Y5RuCu4 in P4/mmm, #123, (110) slab, 9.6-Å-thick slab
functional: SOGGA
remark: doubtful: it includes the strain energy of another functional's geometry
specific surface energy: 1.33 J m⁻²

YNi2Zn in Pmma, #51
functional: DFT (PBEsol)
formation energy: -0.43 eV per atom

VCrFe2 in F-43m, Ru substituting for Fe (next to 4 Cr and 4 Fe), 25% Ru
functional: WC
DOS within ~0.4 eV of E_F: 1.063 states/eV per atom
spin polarization ratio near the Fermi energy: 12.42 %
total magnetic moment per cell: 5.401 μ_B
largest local magnetic moment (spin contribution): 2.047 μ_B

HfZrV2Se8 in C2/m, #12
functional: rVV10
formation energy: -0.92 eV per atom

CaLa5S8 in I-4, #82, neutral calcium-on-lanthanum antisite defect (Ca_La) (site 1 of 2), cell size N_atoms = 28
functional: DFT (r2SCAN)
avg. 1NN radial relaxation around the defect (+ outward, − inward): 0.002 Å
greatest distance moved by any host atom: 0.053 Å

HfTiInAl in P4mm, #99
functional: DFT (r2SCAN)
a-axis lattice constant: 2.972 Å
cell parameter along the c axis: 8.488 Å

SrZrGeO5 in C2/c, #15
functional: CAM-B3LYP
theoretical largest gap near E_F: 8.670 eV
theoretical electronic gap between occupied and empty levels: 8.670 eV

Ti7Co6 in R-3m, #166, (10-11) slab, 12.5-Å-thick slab
functional: vdW-DF-C09
remark: doubtful: it includes the strain energy of another functional's geometry
specific surface energy: 3.16 J m⁻²

NbS3-I in P-1
functional: HSE06+D3(BJ)
theoretical largest gap near E_F: 0.950 eV
theoretical electronic gap between occupied and empty levels: 0.950 eV
experiment: band gap 1.0 eV (photoconduction edge)

MoCrPt14 in P4/mmm, #123, neutral platinum vacancy (V_Pt) (site 2 of 5), 32-atom host supercell, chemical potentials taken from the elemental phases
functional: DFT (r2SCAN)
ΔE_f: 0.92 eV

Sn2HfF8, two-dimensional structure
functional: HISS
theoretical largest gap near E_F: 6.300 eV
theoretical electronic gap between occupied and empty levels: 6.300 eV

Co3PdNi in Cmcm, (001) surface, 6.0 Å film
functional: DFT (r2SCAN)
work function Φ: 4.80 eV

Hf2ZrIrAu2Al3 in Amm2, #38
functional: OFR2
DOS within ~0.4 eV of E_F: 0.528 states/eV per atom

chalcopyrite CuGaTe2 in I-42d, Fe substituting for Cu, 1 in 8
functional: r²SCAN+rVV10
total magnetic moment per cell: 3 μ_B
largest local magnetic moment (spin contribution): 2.848 μ_B

Sn2Zr3Se8 in C2/m, #12
functional: DFT (PBEsol)
theoretical energy gap: 0.29 eV

MoAl5 in P6_322, #182, substitutional sodium impurity at the aluminum site (Na_Al) (site 1 of 3), 1 in every 40 substituted
functional: vdW-DF3-opt2
remark: doubtful: it includes the strain energy of another functional's geometry
substitution energy: 2.02 eV

Ba2Au4Ga3Sn in C222, #21, substitutional nickel impurity at the gold site (Ni_Au) (site 2 of 3), 1 in every 12 substituted
functional: DFT (PBEsol)
DOS within ~0.4 eV of E_F: 0.488 states/eV per atom

BeTe in F-43m, Ru substituting for Be, 1 in 27
functional: DFT (r2SCAN)
total magnetic moment per cell: 2 μ_B
largest local magnetic moment (spin contribution): 1.390 μ_B

Co3PdNi3 in I4mm, #107
functional: EAM (force field)
bulk modulus K: 170 GPa

HfRhCoGa in F-43m, #216
functional: MACE-MPA-0 (machine-learned potential)
minimum optical phonon frequency ω_min at the Γ point (imaginary modes negative): 169.5 cm^-1

TaNb2WSe8 in Imm2, #44
functional: GFN1-xTB (tight binding)
remark: doubtful: the cell's symmetry or starting geometry may have kept it from a lower structure
DOS within ~0.4 eV of E_F: 0.769 states/eV per atom

MgHgZn2Se4 in I-42m, #121, substitutional copper impurity at the zinc site (Cu_Zn), 1 in every 8 substituted
functional: hybrid DFT (HSE06)
remark: doubtful
total magnetic moment per cell: 1 μ_B
largest local magnetic moment (spin contribution): 0.252 μ_B

CaLa2Pd2 in P4/mbm, #127
functional: DFT (PBEsol)
bulk modulus K: 60 GPa

Ba3In2O5Se in P4/mmm, #123
functional: hybrid DFT (HSE06)
theoretical energy gap: 1.45 eV